Simulation summary

crystal	symmetry	case	functional	volume [Å³/atom]	measured
Ta5B6	Cmmm	-	PET-MAD-S 1.6 (machine-learned potential)	11	volume 10.61 Å³/atom (diffraction)
monoclinic Cd$_{5}$Hg$_{2}$STe$_{6}$	Cm, no. 8	+1.2% biaxial strain in the (001) plane	PET-MAD-S 1.6+D3(BJ) (machine-learned potential)	33	-
ScSb	P4/mmm	-	PET-OMat-S (machine-learned potential)	24	ScSb (Fm-3m): volume 24.87 Å³/atom (diffraction)
BaEuCu2Se2F2	P4mm	-	PET-OMat-S (machine-learned potential)	19	-
orthorhombic copper(I) gallium oxide	Pna2$_{1}$, no. 33	-	PET-OMat-S (machine-learned potential)	12	volume 11.90 Å³/atom (293 K, diffraction)
tetragonal CuNiO$_{2}$	I4$_{1}$22, no. 98	+1% biaxial strain in the (100) plane	HSE06 hybrid DFT	10	-
orthorhombic HfO$_{3}$	Cmcm, no. 63	-	rev-vdW-DF2	12	-
monoclinic MgZn$_{3}$Hg$_{2}$Te$_{6}$	C2, no. 5	-1.6% biaxial strain in the (001) plane	HSE06 hybrid DFT	31	-
trigonal InBN$_{2}$	P$\bar{3}$m1, no. 164	-	DFT (PBEsol)	13	-
hexagonal ZrPo	P6$_{3}$/mmc, no. 194	+1.5% uniaxial strain along [1-100]	MS1	26	unstrained ZrPo (P63/mmc): volume 24.30 Å³/atom (diffraction)
rhombohedral Cu$_{6}$S$_{5}$Se	R3m, no. 160	-	PET-OMAD-S (machine-learned potential)	17	-
Sn2Si4C5Ge	Pmm2	-	HSE06 hybrid DFT	13	-
monoclinic ordered GeSe$_{0.5}$Te$_{0.5}$	Cm, no. 8	-	rev-vdW-DF2	26	-
monoclinic KNaCeCl$_{6}$	Cm, no. 8	-	DFT (PBEsol)	30	-
CdZnHfSe4	I-4	-	r2SCAN meta-GGA	28	-
orthorhombic Nb$_{2}$TaMoSe$_{8}$	Pmm2, no. 25	-	r2SCAN+D3(BJ)	22	-